Computed values

PBEsol predicts that MgCu2ZnO4 (space group Pmmm) has an atomic volume of 9.3 Å³/atom.
PBE predicts that ZnO (space group F-43m) has an atomic volume of 12.3 Å³/atom. Experiment gives ZnO (P63mc) a volume of 11.90 Å³/atom (293 K, diffraction).
SevenNet-l3i5+D3(BJ) (machine-learned potential) predicts that α-cristobalite SiO2 (space group P41212) has an atomic volume of 14.0 Å³/atom. Measurements on SiO2 (P41212) find a volume of 14.11 Å³/atom (10 K, diffraction).
EAM (force field) predicts that CoCuAl (space group P3m1) (remark: doubtful: it relaxed to a cell whose proportions differ from the given one's by over 8%) has an atomic volume of 13.1 Å³/atom.
MACE-MPA-0 (machine-learned potential) predicts that Al3InSb3N (space group R3m) has an atomic volume of 24.8 Å³/atom.
PBEsol predicts that WRuO4 (space group Cmmm) has an atomic volume of 10.7 Å³/atom.
PBEsol predicts that Hf2GeSiO8 (space group I-4m2) has an atomic volume of 11.2 Å³/atom.
MACE-MPA-0 (machine-learned potential) gives ilmenite-type NiTiO3 an atomic volume of 10.4 Å³/atom. Experiment gives it a volume of 10.08 Å³/atom (diffraction).
PBEsol gives Ca3LaIn4 (space group I-4m2) an atomic volume of 28.0 Å³/atom.
PET-OMat-S (machine-learned potential) predicts that ordered Mg0.75Zn0.25Ge0.5Si0.5N2 (space group P1) has an atomic volume of 11.4 Å³/atom.
SevenNet-0 (machine-learned potential) gives SnCSi (space group P3m1) an atomic volume of 17.3 Å³/atom.
PET-OMAD-S+D3(BJ) (machine-learned potential) gives ordered Sb2Se1.5Te1.5 (space group C2/m) an atomic volume of 27.2 Å³/atom.
PET-OMat-S (machine-learned potential) predicts that CaCo2O4 (space group Cmcm) has an atomic volume of 10.7 Å³/atom.
LDA gives RbC8 (space group P6/mmm) an atomic volume of 12.8 Å³/atom.
r²SCAN gives MnCo (space group P-6m2) an atomic volume of 10.1 Å³/atom.
LDA predicts that SrNbO3 (space group P4/mbm) has an atomic volume of 12.6 Å³/atom. As measured, SrNbO3 (Pnma) has a volume of 13.07 Å³/atom (diffraction).
PBE+D3 predicts that h-GaTe has an atomic volume of 31.2 Å³/atom. When GaTe (C2/m) is measured, the volume is 29.94 Å³/atom (diffraction).
PBEsol predicts that ScAl4InN6 (space group C2/m) has an atomic volume of 9.6 Å³/atom.
r²SCAN+rVV10 gives Ga2Te2S (space group Cc) an atomic volume of 28.7 Å³/atom.
PET-OMat-S (machine-learned potential) gives ordered Ta0.75Nb0.25As0.25P0.75 (space group Cm) an atomic volume of 16.4 Å³/atom.
PBEsol gives Nb2AlN3 (space group C2/m) an atomic volume of 9.8 Å³/atom.
PET-MAD-S 1.6 (machine-learned potential) gives IrCuAl4 (space group I422) an atomic volume of 15.1 Å³/atom.
PBE predicts that PdNiGeSi (space group Pmc2_1) has an atomic volume of 14.5 Å³/atom.
PET-OMat-S (machine-learned potential) predicts that ordered Sn0.25Ge0.75 (space group R3m) has an atomic volume of 27.1 Å³/atom.